Calculated properties

PBEsol run on Ga2Y2La (Fmmm) finished: atomic volume = 26.3 Å3/atom
PBEsol run on HfZrPt12Ag2 (I4/mmm) finished: atomic volume = 15.6 Å3/atom
PET-OMat-S (machine-learned potential) run on Ca2Ru4B2Sn3Si (I4mm) finished: atomic volume = 17.9 Å3/atom
r2SCAN+D3(BJ)-ATM run on Li4OBr2 (I4/mmm) finished: atomic volume = 14.6 Å3/atom
PBEsol run on ReK2RbO4 (I-4) finished: atomic volume = 19.2 Å3/atom
PBEsol run on BeHg3Te2S2 (Cmm2) finished: atomic volume = 26.3 Å3/atom
rev-vdW-DF2 run on Sb3AsP12 (R3m) finished: atomic volume = 21.4 Å3/atom
HSE06 run on Sr2PdAuZn2 (Pmc21) finished: atomic volume = 23.6 Å3/atom
MS-PBEl run on MgLaRhSi2 (F222) finished: atomic volume = 18.8 Å3/atom
r²SCAN run on Al2CuTi (R-3m) finished: atomic volume = 15.1 Å3/atom
r²SCAN run on Rb2HOCl (P21/m) finished: atomic volume = 24.1 Å3/atom
Stillinger-Weber (force field) run on Hg8S6TeSe (Pm) finished: atomic volume = 26.4 Å3/atom
MACE-MPA-0 (machine-learned potential) run on Pt3Hf2 (Fmmm) finished: atomic volume = 17.8 Å3/atom
PBEsol run on AuPt3 (P4/mmm) finished: atomic volume = 15.5 Å3/atom
r²SCAN run on PbSr2C3O9 (C2) finished: atomic volume = 14.2 Å3/atom
r2SCAN+SOC run on Al8Rh (I4/mmm) finished: atomic volume = 15.3 Å3/atom
MACE-MPA-0 (machine-learned potential) run on cubic calcium metagermanate perovskite finished: atomic volume = 10.9 Å3/atom [observed: CaGeO3 (Pnma): volume = 10.32 Å³/atom (diffraction)]
PET-OMAD-S (machine-learned potential) run on MgRbSb (P4/nmm) finished: atomic volume = 33.0 Å3/atom
HSE06 run on PtLaGe2 (Cmcm) finished: atomic volume = 21.0 Å3/atom
r²SCAN run on Co2Rh2MoTa3 (Fmm2) finished: atomic volume = 14.5 Å3/atom
CHGNet 0.3.0 (machine-learned potential) run on GaPd2Mg (Fm-3m) finished: atomic volume = 15.3 Å3/atom
HSE06+D3 run on In2TeS (R3m) finished: atomic volume = 31.6 Å3/atom
r²SCAN run on GaCd2CuS4 (I-42m) finished: atomic volume = 21.9 Å3/atom
PBEsol run on Sr3SeS2 (P-3m1) (remark: doubtful: it relaxed to a cell whose proportions differ from the given one's by over 8%) finished: atomic volume = 27.6 Å3/atom
PBEsol run on Ba4As2O (I4mm) finished: atomic volume = 31.8 Å3/atom
r²SCAN run on CdAg2GeSe3Te (Cm) finished: atomic volume = 27.8 Å3/atom
r²SCAN run on In2SrBa2AsP3 (Cm) finished: atomic volume = 28.9 Å3/atom
r²SCAN run on Hg6CdSeTeS5 (Cm) finished: atomic volume = 27.6 Å3/atom
MS1 run on vacancy-ordered double perovskite rubidium hexachlorozirconate finished: atomic volume = 31.2 Å3/atom [observed: volume = 29.29 Å³/atom (diffraction)]
MACE-MPA-0 (machine-learned potential) run on AgNi3Al4 (P-4m2) finished: atomic volume = 13.5 Å3/atom
r²SCAN run on AlRuTi4N2 (P-6m2) finished: atomic volume = 12.6 Å3/atom
r²SCAN run on In3Au2Sb3P2 (C2/m) finished: atomic volume = 23.3 Å3/atom